Q: What does r2SCAN give for Y2CSe in R3m?
A: The theoretical band-gap energy is 0.65 eV.

Task: estimate the GW (G0W0 from r2SCAN) result for SnPbO2 in Pma2 (1/1 superlattice).
Answer: theoretical band-gap energy 2.19 eV

As measured, Mg0.5Zn0.5O (alloy) has a band gap of 4.5 eV (film).
Q: What does PBEsol give for MgZnO2 in P3m1 (3/3 superlattice)?
A: The theoretical band-gap energy is 1.39 eV.

Task: estimate the HSE06 result for Zn2SeS in P4/mmm (1/1 superlattice).
Answer: theoretical band-gap energy 0.00 eV

As measured, RuGe (B20 cubic, P213) has a band gap of 0.15 eV (ceramic, electrical resistivity).
Q: What does PBEsol give for RuGe in Pm-3m?
A: The theoretical band-gap energy is 0.00 eV.

When Ga2Se3 (Cc) is measured, the band gap is 2.28 eV (optical absorption edge).
Task: estimate the B3PW91 result for orthorhombic Ga2Se3.
Answer: theoretical band-gap energy 1.87 eV

Q: What does evGW0@PBEsol give for RbKNb2O6 in Amm2 (1/1 superlattice)?
A: The theoretical band-gap energy is 4.24 eV.

Q: What does PBEsol give for HfZrTiAlN in Amm2 (1/1 superlattice)?
A: The theoretical band-gap energy is 0.00 eV.

Q: What does r2SCAN give for Mo2CoNi in I4/mmm?
A: The theoretical band-gap energy is 0.00 eV.

Task: estimate the PBEsol result for ZrTe in P-6m2.
Answer: theoretical band-gap energy 0.00 eV

Q: What does revTPSS give for LaFeAl3 in Pm-3m?
A: The theoretical band-gap energy is 0.00 eV.

Experimentally, BiOBr (P4/nmm) has a band gap of 2.75 eV (indirect).
Task: estimate the OFR2 result for tetragonal BiOBr.
Answer: theoretical band-gap energy 2.22 eV